First-principles data

Q: What does PBE give for MoWGe$_2$Si$_2$ in C2/m ((2,2) superlattice) (remark: doubtful: it includes the strain energy of another functional's geometry)?
A: The formation energy is -0.17 eV per atom.

Task: estimate the LDA result for VSnSe$_4$ in P2/m (remark: doubtful: it includes the strain energy of another functional's geometry).
Answer: formation energy -0.44 eV per atom

In the lab, HfCo2 (Fd-3m) shows a formation enthalpy of -118.2 kJ/mol (298 K, direct synthesis calorimetry).
Task: estimate the LDA result for HfCo$_2$ in Fd$\bar{3}$m.
Answer: formation energy -0.44 eV per atom

Task: estimate the MACE-MPA-0 (machine-learned potential) result for LuYO$_3$ in P3m1.
Answer: formation energy -3.70 eV per atom

Q: What does WC give for ZrNbCN in Pmmm ((3,3) superlattice) (remark: doubtful: it includes the strain energy of another functional's geometry)?
A: The formation energy is -1.33 eV per atom.

Q: What does optB88-vdW give for Hg$_2$MgZnS$_4$ in P3m1 ((2,2) superlattice) (remark: doubtful: it includes the strain energy of another functional's geometry)?
A: The formation energy is -0.70 eV per atom.

Task: estimate the LDA result for FePdPt$_2$ in P4/mmm (remark: doubtful: it includes the strain energy of another functional's geometry).
Answer: formation energy -0.10 eV per atom

Q: What does r2SCAN give for Ta2MoWCN in Pm (1 + 1 superlattice)?
A: The formation energy is -0.48 eV per atom.

Q: What does PBEsol give for InGaSbBi in R3m (1 + 1 superlattice)?
A: The formation energy is 0.01 eV per atom.

Q: What does LDA give for NbWRe in Cmme ((2,2) superlattice) (remark: doubtful: it includes the strain energy of another functional's geometry)?
A: The formation energy is -0.03 eV per atom.

Q: What does LDA give for Hg$_4$Se$_2$TeS in P3m1 ((2,2) superlattice) (remark: doubtful: it includes the strain energy of another functional's geometry)?
A: The formation energy is -0.17 eV per atom.

Q: What does PBEsol give for WAlB in Cmcm (remark: doubtful: it includes the strain energy of another functional's geometry)?
A: The formation energy is -0.34 eV per atom.